Formula, Space group, System, Method, Remark, Result, measured
B2 MnZn, Pm-3m, -0.8% biaxial strain in the (001) plane, PBE, -, net spin moment 0.00 μB/atom, -
Y2InGaO6, P-6m2, -, MACE-MPA-0 (machine-learned potential), -, volume 13.7 Å3/atom, -
TiTaCo8Cu2, No. 160, -, PBEsol, -, volume 11.5 Å3/atom, -
Hf2WTaO8, No. 65, "-3% biaxial strain in the (001) plane, other dimensions held", SevenNet-l3i5 (machine-learned potential), -, strain-induced change in total energy 34.65 meV/atom; average in-plane stress (tensile positive) -15.63 GPa, -
wurtzite GaP, -, -, PBE, -, volume 20.8 Å3/atom, GaP (F-43m): volume 20.24 Å³/atom (diffraction)
SrTlMn2F7, No. 74, -, r2SCAN, -, "calculated Eg sampled on the k-grid (possibly larger than the full-zone gap, set to 0 when less than 0.1 eV) 3.03 eV", -
Ga4Sb3N, No. 215, -, PBEsol, -, formation energy from the elements 0.04 eV per atom, -
MgScYO4, No. 39, at 12 GPa, r2SCAN, -, volume 10.8 Å3/atom, -
InBN2, No. 187, -, rev-vdW-DF2, -, density of states within about 0.2 eV of the Fermi energy 0.125 states/eV per atom, -
ZrS, No. 129, -, r2SCAN, -, density of states within about 0.2 eV of the Fermi energy 0.656 states/eV per atom, -
HgCdSeTe, No. 156, -, Stillinger-Weber (force field), without LO-TO splitting, highest optical phonon frequency at Γ 240 1/cm, -
PdAg2ZnAl4, No. 38, -, WC, -, density of states within about 0.2 eV of the Fermi energy 0.244 states/eV per atom, -
SnMoS4, P21/m, "-1.5% biaxial strain in the (001) plane, other dimensions held", RPBE, -, density of states within about 0.4 eV of the Fermi energy 0.233 states/eV per atom, -
ordered WSe1.5Te0.5, No. 164, -, PBE+D3(BJ), -, conduction-band effective mass 0.49 m_e, -
WMo3S5Se3, No. 6, +4.5% shear strain between [010] and [001], PBE0@PBE, -, calculated VBM–CBM gap 1.86 eV, -
ordered W0.5Mo0.5N, No. 156, -1.5% biaxial strain in the (10-10) plane, PBE, "doubtful: the average over energy may be far from the value at the Fermi level itself, and can even change the other way", density of states within about 0.2 eV of the Fermi energy 0.675 states/eV per atom, -
SrFCl, P63/mmc, on the lattice of SrFBr, revPBE, -, calculated minimum vertical band gap 5.300 eV, -
BaSrTiNbO6, F-43m, -, PBEsol, -, formation energy from the elements -3.15 eV per atom, -
FeSi, Pm-3m, -, PET-OMat-S (machine-learned potential), -, formation energy from the elements -0.49 eV per atom, FeSi (P213): formation enthalpy -80.6 kJ/mol (298 K)
ordered Sn0.125Ge0.25Si0.625, No. 156, -0.8% biaxial strain in the (0001) plane, rev-vdW-DF2, -, volume 22.5 Å3/atom, -
NiAg, No. 187, -, PBE, without LO-TO splitting, highest optical phonon frequency at Γ 222 1/cm, -
TaNbN2, Imm2, -, PBEsol, -, volume 10.6 Å3/atom, -
MnVAs2Br2, No. 6, at 0.5 GPa, PBEsol, -, unit-cell edge length a 5.736 angstrom; unit-cell parameter b 3.430 angstrom; length of lattice vector c 6.065 angstrom; ρ 5.782 g/cm³; average nearest-neighbor distance 2.432 angstrom; shortest As nearest-neighbour distance 2.365 angstrom, -
GeBi2Te4, -, "sheet, +2% biaxial strain in its plane", HSE06@PBE, -, ionisation energy 5.48 eV, -